Computed values

According to rVV10, TiMo3S5Se3 (P3m1) has a ΔHf of -0.75 eV atom⁻¹.

At the r2SCAN level, ordered PbS0.5Se0.5 (P-4m2) shows a directionally averaged hole effective mass (harmonic mean) of 0.580 m0.

According to LDA (VWN)+SOC, PtCu2 (P-3m1) has an average DOS within approximately ±0.2 eV of the Fermi level of 0.371 states/eV per atom and an average Fermi velocity of 7.649 10⁵ m/s.

At the PBEsol level, TaZr3Mo3Al (R3) shows an elastic stiffness constant C33 of 238.6 GPa, an elastic stiffness constant C44 of 61.66 GPa, a VRH Poisson's ratio of 0.340, a polycrystalline longitudinal elastic wave velocity vl of 5.156 km s⁻¹, a transverse elastic wave velocity in the polycrystal of 2.536 km s⁻¹ and a Debye temperature ΘD from the average sound velocity of 324.6 K.

According to r2SCAN, PdNiAuIn (Pmmm) has an average DOS within approximately ±0.2 eV of the Fermi level of 0.262 states/eV per atom.

According to PBEsol+D3(BJ), Ga2C (P6_3/mmc) has an average DOS within approximately ±0.2 eV of the Fermi level of 0.096 states/eV per atom.

At the PBEsol level, ordered Mg0.5Zn0.5O (Pmmn) (under biaxial strain of +2% in the (100) plane) shows a min. optical phonon freq. at Γ (imag. as negative) of 123.4 1/cm, an orientation-averaged phonon thermal conductivity at 300 K of 8.494 W m⁻¹ K⁻¹ and an average lattice thermal conductivity of the isotopically pure crystal at 300 K of 8.589 W m⁻¹ K⁻¹.

According to r2SCAN+rVV10, cubic NO2 (Im-3) has a theoretical band gap of 3.15 eV.

According to HSE06, KBr3 (P-1) has a theoretical Eg (direct) of 2.720 eV.

According to r2SCAN, NbAlCo4 (F-43m) (remark: doubtful) has a polycrystalline longitudinal elastic wave velocity vl of 5.286 km s⁻¹, a transverse elastic wave velocity in the polycrystal of 1.741 km s⁻¹ and a Debye temperature ΘD from the average sound velocity of 254.3 K.

At the r2SCAN level, WMo2 (Fmmm) shows a mass per unit volume of 13.17 g/cm^3, an average nearest-neighbor distance of 2.735 angstrom, a lattice parameter along the a axis of 3.161 angstrom, a cell length b of 4.475 angstrom, a unit-cell edge length c of 13.40 angstrom and a ⟨dNN⟩ (W site, 8-fold coordination) of 2.739 angstrom.

According to r2SCAN, LaScS2 (P4/mmm) has an average volume per atom of 22.3 Å^3/atom.

According to DD-RSH-CAM, PdO2 (R-3m) (fixed NiO2 cell) has a theoretical Eg (direct) of 3.781 eV.

According to MN15-L, Li2O (Pnma) has a theoretical Eg (direct) of 6.531 eV.

According to LDA, ordered CdS0.25Se0.5Te0.25 (R3m) (under biaxial strain of -2% in the (10-10) plane) has a theoretical band gap of 0.00 eV.

According to PET-OMat-S (machine-learned potential), TaRu5Si4 (P4/mmm) has an average volume per atom of 13.3 Å^3/atom.

At the PBEsol level, AgYAl4 (Immm) shows a mass per unit volume of 4.458 g/cm^3, an average nearest-neighbor distance of 2.761 angstrom, a lattice parameter along the a axis of 4.341 angstrom, a cell length b of 6.287 angstrom, a unit-cell edge length c of 8.316 angstrom and a ⟨dNN⟩ (Ag site, 14-fold coordination) of 3.060 angstrom.

According to r2SCAN, RbPbH2 (C2) has a directionally averaged hole effective mass (harmonic mean) of 1.276 m0.

At the LDA level, Ca2BiSb2 (Immm) (remark: without LO-TO splitting) shows a top zone-centre optical mode of 191 1/cm.

According to r2SCAN, CuAuZnGeTe4 (I-4) has an average DOS within approximately ±0.2 eV of the Fermi level of 0.062 states/eV per atom.

According to r2SCAN, ordered In0.75Ga0.25P0.5Sb0.5 (Cm) (under 1 GPa) has a distance from In to its farthest first-shell neighbor of 2.796 angstrom and a volume change of -1.742 %.

According to HSE12s, HfNb2N (P4/nmm) has an average volume per atom of 15.0 Å^3/atom.

At the PBEsol level, CsRb2Au3 (P4/mmm) shows a theoretical Eg (direct) of 1.325 eV.

At the r2SCAN level, AlBr2I (P63/mmc) shows an average volume per atom of 32.2 Å^3/atom.

According to BEEF-vdW, Ag2ScAlO4 (P-3m1) ((1,1) superlattice) has an average volume per atom of 13.0 Å^3/atom.

At the r2SCAN level, Rb2ZrCl4Br2 (I4/mmm) shows a min. optical phonon freq. at Γ (imag. as negative) of -27.02 1/cm, an average high-frequency dielectric constant of 2.959, an orientationally averaged refractive index in the long-wavelength limit of 1.720 and a birefringence Δn (ne − no) of 0.048.

At the rVV10 level, YIn3 (P6_3/mmc) shows an average volume per atom of 25.7 Å^3/atom. Experimentally, YIn3 (Pm-3m) has a volume of 24.33 Å³/atom (diffraction).

According to HSE12s, Sb2Se3 (P-3m1) has a theoretical Eg (direct) of 0.404 eV. As measured, Sb2Se3 (orthorhombic, Pnma) has a smallest direct gap of 1.17 eV (298 K).

According to r2SCAN, AuCuCoSn (P3m1) (under 5 GPa) has a lattice parameter along the a axis of 3.929 angstrom, a unit-cell edge length c of 4.871 angstrom, a mass per unit volume of 11.18 g/cm^3, an average nearest-neighbor distance of 2.479 angstrom, a shortest bond length from Au to its first coordination sphere of 2.556 angstrom and a distance from Au to its farthest first-shell neighbor of 2.591 angstrom.

At the PBEsol level, Hf2Ta2Al3 (P6/mmm) shows a min. optical phonon freq. at Γ (imag. as negative) of 85.10 1/cm, a phonon resistivity ρph perpendicular to c at T = 300 K of 53.77 uOhm cm and a conduction-electron mean free path at 300 K of 3.461 nm.

At the TPSS level, In4P2AsSb (P3m1) shows an average volume per atom of 29.3 Å^3/atom.

At the PBEsol level, Ti2PtN (R-3m) shows an elastic stiffness constant C13 of 153.2 GPa, an elastic stiffness constant C33 of 448.4 GPa, an elastic stiffness constant C44 of 90.42 GPa, a direction-averaged Drude plasma frequency of 4.218 eV, an ab-plane unscreened plasma frequency of 4.916 eV and a product of resistivity and electron mean free path, averaged over directions of 11.99 10⁻¹⁶ Ω m².